DFT results

Ge2PbC3 [P3m1] by r2SCAN+D3(BJ) => E$_{f}$ 0.9 eV/atom
beta-Si$_{3}$N$_{4}$, relaxed from P63 by MACE-MPA-0 (machine-learned potential) => cell volume per atom 11 Å³ per atom; vs measured: volume = 10.39 Å³/atom (150 K, diffraction)
RuPb$_{2}$TaO$_{6}$ [No. 225], biaxially strained by -3% in the (111) plane by PET-OMat-S (machine-learned potential) => E$_{strained}$ − E$_{unstrained}$ 17.30 meV atom⁻¹, average in-plane stress (σ$_{xx}$ + σ$_{yy}$)/2 (tensile > 0) -7.259 GPa
RuMn$_{3}$S$_{8}$ [No. 148] by PBEsol => density of states N(E) averaged over approximately E$_{F}$ ± 0.4 eV 0.504 states/eV per atom, spin polarisation in the vicinity of the Fermi level -93.55 %, maximum atom-resolved spin moment 1.063 μ_B
TlGaAlP3 [Imm2] by PBE => hole effective mass (harmonic mean over directions) 0.183 m_e
Na$_{2}$LiFeF$_{6}$ [No. 164] by AM05 => cell volume per atom 13 Å³ per atom
PdNiSi$_{4}$ [No. 166], using the CoNiSi$_{4}$ cell parameters by PBEsol => calculated bandgap energy 0.0 eV
wurtzite AlN by GW (G₀W₀@PBE) => calculated bandgap energy 5.5 eV; vs measured: band gap = 6.1 eV (direct)
PbZnSeTe [No. 160] by LDA => cell volume per atom 30 Å³ per atom
ordered W$_{0.5}$Mo$_{0.5}$N [No. 164], +2% biaxial strain parallel to (0001), zero out-of-plane strain by PET-OMat-S (machine-learned potential) => E$_{strained}$ − E$_{unstrained}$ 18.95 meV atom⁻¹, average in-plane stress (σ$_{xx}$ + σ$_{yy}$)/2 (tensile > 0) 14.21 GPa
Fe$_{3}$TeO$_{6}$ [No. 148] by PBEsol (remark: not the ground state) => cell volume per atom 11 Å³ per atom
ordered RuSn$_{0.25}$Si$_{0.75}$ [No. 146], using the Ru$_{4}$GeSi$_{3}$ cell parameters by B3PW91 (remark: doubtful: the step to a band edge, which was taken from another method's bands, may not hold here) => calculated minimum vertical band gap 1.031 eV
ordered In$_{0.5}$Al$_{0.5}$P [No. 115], -0.5% [001] uniaxial strain by PBEsol+D3(BJ) => cell volume per atom 22 Å³ per atom
K$_{3}$LiCr$_{2}$O$_{8}$ [No. 164] by PBEsol (remark: doubtful) => hole effective mass (harmonic mean over directions) 2.681 m_e
PbGe$_{5}$ [No. 4], biaxially strained by +1% in the (001) plane by SevenNet-l3i5 (machine-learned potential) => cell volume per atom 24 Å³ per atom
ordered Sn$_{0.1}$Si$_{0.4}$Ge$_{0.5}$ [No. 160] by MACE-MPA-0 (machine-learned potential) => cell volume per atom 23 Å³ per atom
Zn₂AsBr [#160], +2.25% [0001]/[11̄00] shear strain by optB88-vdW (remark: without LO-TO splitting) => highest-frequency Γ mode without LO–TO splitting 266 cm-1
ordered Ge$_{0.4375}$Si$_{0.5625}$ [No. 6] by PBE0@PBE => calculated bandgap energy 1.6 eV
PbSnTe$_{2}$ [No. 166] by PET-OMat-S (machine-learned potential) => cell volume per atom 34 Å³ per atom
ordered LiBr$_{0.5}$Cl$_{0.5}$ [No. 166] by PBEsol+D3 (remark: doubtful: it includes the strain energy of another functional's geometry) => energy per atom referenced to the P4/mmm atomic arrangement -5.610 meV atom⁻¹
AgCuGa2Se4 [I-4], -1% biaxial strain in the (001) plane by PET-MAD-S 1.6 (machine-learned potential) => cell volume per atom 23 Å³ per atom
BiSbO$_{4}$ [No. 65], biaxially strained by -1.6% in the (001) plane by LDA => effective mass of electrons 0.38 m_e
SrMg$_{2}$As$_{2}$ [No. 164] by PBEsol => cell volume per atom 25 Å³ per atom
Cs$_{2}$PbSnCl$_{6}$ [No. 83], -1% [110] uniaxial strain by PET-OMAD-S+D3(BJ) (machine-learned potential) => E$_{strained}$ − E$_{unstrained}$ 0.379 meV atom⁻¹, tension-positive uniaxial stress -0.373 GPa
ordered Ge$_{0.25}$Si$_{0.75}$O$_{2}$ [No. 149], 38% unlike-species pairs, P312 ordering by MACE-MPA-0 (machine-learned potential) => cell volume per atom 17 Å³ per atom
Y$_{2}$TaPO$_{8}$ [No. 8] by MACE-MPA-0 (machine-learned potential) (remark: without LO-TO splitting) => highest-frequency Γ mode without LO–TO splitting 890 cm-1
Al$_{2}$NP [No. 160] by PBE => cell volume per atom 15 Å³ per atom
ordered Zr$_{0.5}$Hf$_{0.5}$O$_{2}$ [No. 115], +3.6% [110] uniaxial strain by PBE => average ε$_{∞}$ 5.289
Zr2AlC MAX phase [P63/mmc], at 3 GPa by PBE => cell volume per atom 17 Å³ per atom
CoOsO4 [C2/m] by r2SCAN => magnetic moment 0.3 μ_B/atom
CrMoN$_{2}$ [No. 194] by PBEsol (remark: doubtful) => E$_{f}$ -0.7 eV/atom
K2NaScF6 [P4/mmm], +1.6% biaxial strain in the (110) plane, other dimensions held by PBE => ⟨d$_{NN}$⟩ 2.264 Å, distance from scandium to the closest atom in its first coordination shell 1.990 Å, maximum first-shell bond length around scandium 2.174 Å